Calculated properties

| Formula | Space group | System | Theory | Remark | Result | experimental value |
|---|---|---|---|---|---|---|
| stibnite antimony trisulfide | - | r2SCAN+rVV10 optimized structure | RPA | Reuss's bound; only a stand-in for this quantity | bulk modulus 26 GPa | bulk modulus 26.9 GPa (pressure-volume equation of state) |
| triclinic FeGe(OH)6 | P1, triclinic | - | HSEsol | - | isotropic shear modulus 57.7 GPa; isotropic Young's modulus 144 GPa; isotropic Poisson's ratio 0.243 | - |
| tetragonal Ba2TbNbO6 | I4/m, tetragonal | - | LDA | - | static dielectric constant 42.0 | Ba(Tb0.5Nb0.5)O3 (alloy): static permittivity 39 (ceramic, microwave frequency) |
| Nd10OSe14 | I41/acd | - | HSE06 | - | volume 25.5 Å³/atom | volume 25.10 Å³/atom (293 K, diffraction) |
| orthorhombic GeS2 | Fdd2 | - | SCAN | - | lattice constant a 11.708 Å; lattice constant b 22.667 Å; lattice constant c 7.150 Å | a = 11.66, b = 22.34, c = 6.86 Å (diffraction, on the paper's own axes) |
| NaBrO3 | P213 | - | LAK | - | lattice constant a 6.629 Å | a = 6.72 Å (G0_1 (NaClO3 type), diffraction) |
| thiospinel CuRh2S4 | - | - | HSE06 | - | magnetic moment 0.10 μB/atom | - |
| delta-titanium hydride | Fm-3m, cubic | - | BEEF-vdW | - | magnetic moment 0.03 μB/atom | - |
| skutterudite CoAs3 | Im-3 | - | vdW-DF-cx | - | lattice constant a 8.171 Å | a = 8.208 Å (skutterudite, 298 K) |
| A15 V3Sn | - | - | r²SCAN0 | - | lattice constant a 5.116 Å | a = 4.94 Å (cubic) |
| hexagonal Mn3Sn | P6_3/mmc, hexagonal | - | HSE06 | - | bulk modulus 63 GPa | bulk modulus 64.5 GPa (hexagonal kagome, antiferromagnetic, single crystal, 300 K, resonant ultrasound spectroscopy) |
| 413 MAX phase AlTi4N3 | - | - | revPBE+D3 | the same as without the splitting, since it is a metal in revPBE+D3 | highest phonon at Γ with LO-TO splitting 642 cm⁻¹ | - |
| ferruccite (sodium tetrafluoroborate) | Cmcm, orthorhombic | - | HSE06 | - | lattice constant a 6.891 Å; lattice constant b 6.243 Å; lattice constant c 6.882 Å | a = 6.842, b = 6.272, c = 6.795 Å (293 K, synchrotron powder XRD, on the paper's own axes) |
| KInS2 | C2/c | - | rev-vdW-DF2 | - | formation energy -1.00 eV/atom | - |
| tetragonal Cs2Hg6S7 | P4_2nm, tetragonal | - | HSE06, corrected for spin-orbit coupling | - | calculated least direct gap 1.40 eV | band gap 1.64 eV (direct) |
| xenotime-type scandium phosphate | - | - | RPBE | the highest polar mode's | TO phonon at Γ 1005 cm⁻¹ | - |
| defect chalcopyrite zinc indium telluride | - | - | SCAN | - | volume 34.0 Å³/atom | - |
| zinc blende gallium antimonide | - | r2SCAN+rVV10 optimized structure | r²SCAN with spin-orbit coupling | by independent particles and with the shift to HSE06's gap | electronic permittivity 13.9 | electronic permittivity 14.5 (single crystal, low-frequency limit of interband (electronic) response) |
| orthorhombic Pb3Bi2S6 | Cmcm, orthorhombic | - | revTPSS | - | isotropic shear modulus 21.2 GPa; isotropic Young's modulus 55.9 GPa; isotropic Poisson's ratio 0.320; elastic constant C11 90.6 GPa; elastic constant C12 40.1 GPa; elastic constant C13 31.5 GPa | - |
| 1T-tin disulfide | - | r2SCAN+rVV10 optimized structure | PBEsol-1/2 | - | calculated band gap 2.35 eV | band gap 2.31 eV |
| LiCuVO4 | Imma | on the r2SCAN+U structure | HSE06 | on the structure from r²SCAN+U | electronic permittivity 4.22 | - |
| Ti2GeC MAX phase | P6_3/mmc, hexagonal | - | revTPSS | - | bulk modulus 168 GPa | bulk modulus 211 GPa (298 K, compression) |
| bcc tungsten | - | - | PBE | - | lattice constant a 3.184 Å | a = 3.165 Å (cubic, 293 K, asymmetric X-ray film method) |
| monoclinic BaTe4O9 | C2/c, monoclinic | - | LDA | - | calculated band gap 2.93 eV | - |
| orthorhombic Sm4GaSbS9 | Aea2, orthorhombic | - | PBEsol | - | volume 22.1 Å³/atom | volume 22.52 Å³/atom (293 K, diffraction) |
| orthorhombic potassium cyanide | Pmmn, orthorhombic | - | optB88-vdW | - | lattice constant a 4.133 Å; lattice constant b 6.031 Å; lattice constant c 5.294 Å | a = 4.192 Å (5 K, neutron powder diffraction, on the paper's own axes) |
| orthorhombic dicalcium cuprate | Immm, orthorhombic | - | AM05 | - | isotropic shear modulus 66.1 GPa; isotropic Young's modulus 167 GPa; isotropic Poisson's ratio 0.265; elastic constant C11 180 GPa; elastic constant C12 32.8 GPa; elastic constant C13 49.3 GPa | - |
| monoclinic potassium tungstate | C2/m, monoclinic | - | r2SCAN | - | volume 18.4 Å³/atom | volume 18.36 Å³/atom (diffraction) |
| A15 Cr3Ga | - | - | HSE06+D3 | - | spin moment of Cr 3.35 μB | - |
| c-boron arsenide | - | - | r²SCAN+D3 | without LO-TO splitting | highest zone-center phonon 707 cm-1 | highest zone-centre phonon 698 cm⁻¹ (zinc blende, single crystal, 294 K, Raman spectroscopy) |
| Ru2MnGe | Fm-3m | - | optB86b-vdW | - | volume 13.3 Å³/atom | - |
| cubic iron(II,III) oxide | - | - | r²SCAN+D3 | D3 may have made this false | lattice constant a 8.334 Å | a = 8.396 Å |